Computed values

r2SCAN+U gives AgMnO2 (Cmcm) a formation energy of -1.40 eV/atom. DFT-r2SCAN predicts that Ir₅Ru₂Mn (#139) (remark: metallic, and in good metals electrons carry most of the heat) has a bulk over shear modulus of 1.57, a longitudinal sound speed of 5.68 km/s, a transverse sound speed of 3.33 km/s, a mean sound speed of 3.70 km/s, a Debye temperature of 458 K and a minimum lattice thermal conductivity of 1.2 W/(m K). DFT-r2SCAN gives HfSc₂P₃ (#12) an electrons per atom (filled shells, Sc 3d) of 1.9, a band centre from the Fermi level (filled shells, Sc 3d) of -3.26 eV, an electrons per atom (filled shells, Hf 5d) of 3.0, an electrons per atom (filled shells, P 3p) of 4.0 and a band centre from the Fermi level (filled shells, P 3p) of -3.61 eV. DFT-r2SCAN predicts that Pd₁₂TiSb₃ (#123) has a mean Bader charge (Ti) of 1.59 e, a mean Bader charge (Pd) of -0.28 e and a mean Bader charge (Sb) of 0.59 e. DFT-r2SCAN predicts that Pu4Sb2AsN2 (C2/m) has a mean Bader charge (Pu) of 1.63 e, a mean Bader charge (Sb) of -1.10 e, a mean Bader charge (As) of -1.27 e and a mean Bader charge (N) of -1.53 e. r2SCAN+SOC predicts that KH₂PO₄ (#2) has a r2SCAN gap with the coupling of 5.99 eV. As measured, KH2PO4 (tetragonal paraelectric, I-42d) has a band gap of 7.6 eV. r2SCAN shifted to the HSE06 gap predicts that orthorhombic BaSiO₃ has a refractive index at 589 nm (along a) of 1.68, a refractive index at 589 nm (along b) of 1.68 and a refractive index at 589 nm (along c) of 1.69. Measurements on it find a refractive index of 1.67. DFT-r2SCAN gives Sr2Cu6Ge2P3 (I4/mmm) an electrons per atom (filled shells, Cu 3d) of 9.7, a band centre from the Fermi level (filled shells, Cu 3d) of -3.38 eV, an electrons per atom (filled shells, Ge 4s) of 1.6, a band centre from the Fermi level (filled shells, Ge 4s) of -8.95 eV, an electrons per atom (filled shells, Ge 4p) of 3.4 and a band centre from the Fermi level (filled shells, Ge 4p) of -3.27 eV. r2SCAN+rVV10 predicts that C10H8Br2CdCl2N2 (P21/c) has a mean electron effective mass of 5.10 m_e. DFT-r2SCAN gives Np₂CeLi₃Se₆ (#12) a magnetisation of 0.35 T. DFT-r2SCAN gives LaMg2Ga (Cmcm) an electrons per atom (filled shells, La 5d) of 2.6, a band centre from the Fermi level (filled shells, La 5d) of -1.74 eV, an electrons per atom (filled shells, La 4f) of 0.1, a band centre from the Fermi level (filled shells, La 4f) of -1.18 eV, an electrons per atom (filled shells, Ga 4s) of 1.4 and a band centre from the Fermi level (filled shells, Ga 4s) of -6.40 eV. DFT-r2SCAN predicts that ZnMgSe₂ (#156) has a mean electron effective mass of 0.15 m_e.